{"compound": "rhombohedral GeSb₂P₂I₂", "space_group": "R3m, No. 160", "method": "PET-MAD-S 1.6 (machine-learned potential)", "remark": "without LO-TO splitting", "highest phonon wavenumber at q = 0 (without LO–TO splitting) [cm^-1]": 313}
{"compound": "tetragonal ScSbO₄", "space_group": "I4₁/amd, No. 141", "method": "MACE-MPA-0 (machine-learned potential)", "remark": "without LO-TO splitting", "highest phonon wavenumber at q = 0 (without LO–TO splitting) [cm^-1]": 812}
{"compound": "half-Heusler SnAuSc", "system": "-1.5% uniaxial deformation along [001]", "method": "RPBE", "remark": "without LO-TO splitting", "highest phonon wavenumber at q = 0 (without LO–TO splitting) [cm^-1]": 196}
{"compound": "trigonal GaInSc₂S₆", "space_group": "P3̄m1, No. 164", "method": "SevenNet-l3i5 (machine-learned potential)", "remark": "without LO-TO splitting", "highest phonon wavenumber at q = 0 (without LO–TO splitting) [cm^-1]": 390}
{"compound": "wurtzite gallium arsenide", "system": "-2% equibiaxial strain in (101̄0)", "method": "DFT (PBE)", "remark": "without LO-TO splitting", "highest phonon wavenumber at q = 0 (without LO–TO splitting) [cm^-1]": 268, "experiment": "GaAs (P63mc): highest zone-centre phonon = 267 cm⁻¹ (nanostructure, Raman scattering at room temperature)"}
{"compound": "rhombohedral CdMgSSe", "space_group": "R3m, No. 160", "method": "PET-OMat-S (machine-learned potential)", "remark": "without LO-TO splitting", "highest phonon wavenumber at q = 0 (without LO–TO splitting) [cm^-1]": 323}
{"compound": "tetragonal ordered In₀.₈Al₀.₂N", "space_group": "I4/mmm, No. 139", "method": "DFT (PBEsol)", "remark": "without LO-TO splitting", "highest phonon wavenumber at q = 0 (without LO–TO splitting) [cm^-1]": 713}
{"compound": "ThIrCd", "space_group": "P-62m", "method": "DFT (PBEsol)", "remark": "without LO-TO splitting", "highest phonon wavenumber at q = 0 (without LO–TO splitting) [cm^-1]": 176}
{"compound": "L10 FePt", "space_group": "P4/mmm", "system": "+0.5% biaxial strain in the (001) plane", "method": "DFT-LDA", "remark": "without LO-TO splitting", "highest phonon wavenumber at q = 0 (without LO–TO splitting) [cm^-1]": 239}
{"compound": "PtNi2", "space_group": "I4/mmm", "system": "on the lattice of FeNi2", "method": "SevenNet-l3i5 (machine-learned potential)", "remark": "without LO-TO splitting", "highest phonon wavenumber at q = 0 (without LO–TO splitting) [cm^-1]": 341}
{"compound": "tetragonal MoCrO₆", "space_group": "P4mm, No. 99", "method": "SevenNet-l3i5 (machine-learned potential)", "remark": "without LO-TO splitting", "highest phonon wavenumber at q = 0 (without LO–TO splitting) [cm^-1]": 1080}
{"compound": "HfTiN2", "space_group": "P4/mmm", "system": "+2% biaxial strain in the (001) plane, other dimensions held", "method": "DFT (PBEsol)", "remark": "without LO-TO splitting", "highest phonon wavenumber at q = 0 (without LO–TO splitting) [cm^-1]": 567}
{"compound": "rhombohedral ZnPbTe₂", "space_group": "R3̄m, No. 166", "method": "DFT (PBEsol)", "remark": "without LO-TO splitting", "highest phonon wavenumber at q = 0 (without LO–TO splitting) [cm^-1]": 119}
{"compound": "orthorhombic ordered Si₀.₅Sn₀.₅", "space_group": "Fmmm, No. 69", "method": "GFN1-xTB (tight binding)", "remark": "doubtful: it relaxed to a cell whose proportions differ from the given one's by over 8%; without LO-TO splitting", "highest phonon wavenumber at q = 0 (without LO–TO splitting) [cm^-1]": 497}
{"compound": "GaBP2", "space_group": "R3m", "method": "vdW-DF-C09", "remark": "without LO-TO splitting", "highest phonon wavenumber at q = 0 (without LO–TO splitting) [cm^-1]": 723}
{"compound": "cubic LaAlO3", "space_group": "Pm-3m", "method": "r2SCAN meta-GGA", "remark": "without LO-TO splitting", "highest phonon wavenumber at q = 0 (without LO–TO splitting) [cm^-1]": 664}
{"compound": "RbWP2F", "space_group": "P4/mmm", "method": "PET-MAD-S 1.6 (machine-learned potential)", "remark": "without LO-TO splitting", "highest phonon wavenumber at q = 0 (without LO–TO splitting) [cm^-1]": 383}
{"compound": "rhombohedral ZnCuO₂", "space_group": "R3m, No. 160", "method": "MACE-MPA-0 (machine-learned potential)", "remark": "without LO-TO splitting", "highest phonon wavenumber at q = 0 (without LO–TO splitting) [cm^-1]": 444}
{"compound": "wurtzite copper iodide", "space_group": "P6₃mc, No. 186", "method": "GFN1-xTB (tight binding)", "remark": "without LO-TO splitting", "highest phonon wavenumber at q = 0 (without LO–TO splitting) [cm^-1]": 177, "experiment": "CuI (zinc blende (gamma), F-43m): highest zone-centre phonon = 133.3 cm⁻¹ (single crystal, 10 K, first-order Raman scattering)"}
{"compound": "monoclinic Ni₄PtCoFe₄", "space_group": "Pm, No. 6", "method": "MACE-MPA-0 (machine-learned potential)", "remark": "without LO-TO splitting", "highest phonon wavenumber at q = 0 (without LO–TO splitting) [cm^-1]": 268}
{"compound": "gallium(II) sulfide (GaS)", "system": "freestanding sheet", "method": "MS2", "remark": "without LO-TO splitting", "highest phonon wavenumber at q = 0 (without LO–TO splitting) [cm^-1]": 373}
{"compound": "CuSbCl4", "space_group": "C2/m", "method": "DFT-LDA", "remark": "without LO-TO splitting", "highest phonon wavenumber at q = 0 (without LO–TO splitting) [cm^-1]": 259}
{"compound": "monoclinic Ni₂CoIrSi₄", "space_group": "Pm, No. 6", "method": "PET-OMat-S (machine-learned potential)", "remark": "without LO-TO splitting", "highest phonon wavenumber at q = 0 (without LO–TO splitting) [cm^-1]": 439}
{"compound": "2H-gallium antimonide", "system": "[112̄0] axis strained by -1.5%, remaining dimensions unchanged", "method": "DFT (PBEsol)", "remark": "without LO-TO splitting", "highest phonon wavenumber at q = 0 (without LO–TO splitting) [cm^-1]": 227, "experiment": "unstrained GaSb (zinc blende, F-43m): highest zone-centre phonon = 225.6 cm⁻¹ (Raman scattering)"}